Computed values

| crystal | space group | case | theory | remark | result | experimental value |
|---|---|---|---|---|---|---|
| RuIr2 | I4/mmm | - | MS0 | - | electronic DOS in a window of about ±0.2 eV centered on the Fermi energy 0.763 states/eV per atom; average Fermi velocity 6.978 10⁵ m/s | - |
| cubic NbVTa2 | Fm-3m, cubic | using the NbVMo2 cell parameters | OFR2 | - | electronic DOS in a window of about ±0.2 eV centered on the Fermi energy 1.389 states/eV per atom; average Fermi velocity 4.969 10⁵ m/s | - |
| tetragonal ordered In0.75Ga0.25Bi | I-42m, tetragonal | - | SCAN | doubtful: it includes the strain energy of another functional's geometry | E_form -0.06 eV atom⁻¹ | - |
| D019 Fe3Sn | - | +2.4% biaxial strain parallel to (0001), zero out-of-plane strain | DFT (PBEsol) | - | net magnetic moment μ 1.72 μB/atom | unstrained Fe3Sn (P63/mmc): saturation moment per atom 1.7 μB (single crystal, 2 K, SQUID magnetometry) |